Calculated properties

| formula | space group | case | experiment | method | result |
|---|---|---|---|---|---|
| BCo₂ | I4/mcm, tetragonal | - | volume = 8.85 Å³/atom (diffraction) | PET-OMat-S (machine-learned potential) | cell volume per atom 9 Å^3/atom |
| AsFe₂I | P6̄m2, hexagonal | - | - | r²SCAN+rVV10 | density of states within about 0.2 eV of the Fermi energy 1.020 states/eV per atom; mean Fermi speed 2.421 10⁵ m/s; spin polarization P close to the Fermi level -39.60 %; largest local spin magnetic moment μ_spin 2.649 μ_B |
| BiNbO₆Rb₂ | Fm3̄m, cubic | - | - | rSCAN | electron effective mass 0.23 mₑ |
| CGe₂Si | Pmm2, orthorhombic | uniaxial strain ε = -2% along [010] | - | PBE | longest Ge bond length in the first coordination shell 2.513 Å; average lateral strain 0.509 % |
| AsCoNiP | Pmm2, orthorhombic | 16 GPa | - | PBEsol | cell volume per atom 12 Å^3/atom |
| CrNbSe₄ | - | two-dimensional structure | - | HSE06 | calculated E_gap 0.0 eV |
| Bi₃SeTe₂ | P3m1, trigonal | under biaxial strain of -0.8% in the (0001) plane | - | PET-MAD-S 1.6+D3(BJ) (machine-learned potential) | energy relative to the unstrained structure 0.694 meV/atom; average of the two in-plane principal stresses (tension taken as positive) -0.408 GPa |
| CSi | Pmm2, orthorhombic | under biaxial strain of +4.5% in the (100) plane | unstrained CSi (6H, P63mc): band gap = 3.03 eV (300 K) | r2SCAN | calculated E_gap 0.0 eV |
| ε-FeSi | P213 | - | density = 6.1 g/cm³, a = 4.483 Å | r2SCAN | theoretical density 6.524 g/cc; ⟨d_NN⟩ 2.257 Å; lattice parameter a 4.405 Å; average distance from the Fe site to its 13 nearest neighbors 2.519 Å |
| Ge₃Ni₄Pt₃Si | P3m1, trigonal | - | - | r2SCAN | formation energy from the elements -0.3 eV atom⁻¹ |
| O₆SnTi₂ | C222, orthorhombic | - | - | PBEsol | formation energy from the elements -2.5 eV atom⁻¹ |
| Al₂AsGaSb₂ | Cm, monoclinic | - | - | r²SCAN+SOC | calculated lowest direct band-gap energy E_dir 1.210 eV |
| NbRu₂Ti | P4/mmm, tetragonal | - | - | PBE | K_0 225 GPa |
| Pb₃S₆Sn₂Zn | P4mm, tetragonal | - | - | PET-OMat-S (machine-learned potential) | cell volume per atom 25 Å^3/atom |
| HfS₂ | Fd3̄m, cubic | under biaxial strain of -2% in the (111) plane | - | PBEsol | calculated lowest direct band-gap energy E_dir 0.388 eV |
| Ge₄Pb | I4̄m2, tetragonal | under biaxial strain of +2.4% in the (001) plane | - | PBEsol | strain along the (001) plane normal -2.232 % |
| Pb₃SSnTe₃ | P4/mmm, tetragonal | +1% biaxial strain in (001), no Poisson relaxation | - | PBEsol | calculated E_gap 0.0 eV |
| CaMg2I6 | - | sheet | - | r2SCAN | EA 2.5 eV |
| IrSn₂ | Fm3̄m, cubic | - | - | LDA | density of states within about 0.2 eV of the Fermi energy 0.432 states/eV per atom; mean Fermi speed 7.604 10⁵ m/s; Voigt–Reuss–Hill shear modulus 35.91 GPa; Young's modulus E in the Hill approximation 99.09 GPa; C11 190.7 GPa; C12 110.4 GPa |
| Ge₃PtSe₃Te | P4/mmm, tetragonal | uniaxial strain ε = -2% along [110] | - | r2SCAN | average lateral strain 0.648 % |
| Zn5S3SeTe | Imm2 | -1.5% biaxial strain in the (001) plane | - | LAK | energy relative to the unstrained structure 2.773 meV/atom; average of the two in-plane principal stresses (tension taken as positive) -1.387 GPa |
| CGe₃ | P6₃mc, hexagonal | - | - | PBE | formation energy from the elements 0.6 eV atom⁻¹ |
| AuAg8In2Sb | Amm2 | -1.6% biaxial strain in the (001) plane | - | PBE | lattice parameter a 4.119 Å; b-axis lattice constant 6.057 Å; unit-cell edge length c 18.55 Å; theoretical density 10.13 g/cc; ⟨d_NN⟩ 2.944 Å; shortest center-to-vertex distance in the Sb coordination polyhedron 3.010 Å |
| Sr2NbPbO6 | P4/mmm | - | - | MACE-MPA-0 (machine-learned potential) | lowest optical phonon frequency at Γ (imaginary shown as negative) -213.2 1/cm |